PET-OMat-S (machine-learned potential) predicts that orthorhombic Fe1 Ni6 Pt1 in Cmcm (+1.5% biaxial strain in the (010) plane) has an average volume per atom of 11.8 Å³ per atom. PBE predicts that tetragonal Au1 Na5 O2 S1 in P4/mmm (-0.8% biaxial strain in the (001) plane) has an average volume per atom of 19.8 Å³ per atom. r2SCAN predicts that cubic Mn2 Sn1 V1 in Fm-3m (remark: doubtful) has an average volume per atom of 16.0 Å³ per atom. PET-OMAD-S (machine-learned potential) predicts that monoclinic C5 Ge1 Si6 in Cm (-1.5% biaxial strain in the (010) plane) has an average volume per atom of 11.4 Å³ per atom. PET-OMAD-S (machine-learned potential) gives WMoGe2Si2 in Cm (+1.2% biaxial strain in the (010) plane) an average volume per atom of 14.3 Å³ per atom. PET-OMat-S (machine-learned potential) gives Ga2Al3P5 in C2 an average volume per atom of 20.9 Å³ per atom. PET-OMAD-S (machine-learned potential) gives tetragonal Ag13 Mg3 in P4mm (-2% biaxial strain in the (001) plane) an average volume per atom of 16.6 Å³ per atom. PBEsol predicts that rhombohedral Lu1 Se2 Tl1 in R-3m has an average volume per atom of 26.8 Å³ per atom. r2SCAN gives ZrS2 in Fm-3m an average volume per atom of 20.4 Å³ per atom. When Ge (Fd-3m) is measured, the volume is 22.64 Å³/atom (298 K, diffraction). PET-OMAD-S (machine-learned potential) predicts that hexagonal-diamond germanium in P6₃/mmc has an average volume per atom of 22.8 Å³ per atom. LDA predicts that Au2SrSnO4 in P-3m1 (+2.4% biaxial strain in the (10-10) plane) has an average volume per atom of 16.7 Å³ per atom. PBE+D3(BJ) predicts that MoSSe in P-3m1 has an average volume per atom of 18.5 Å³ per atom.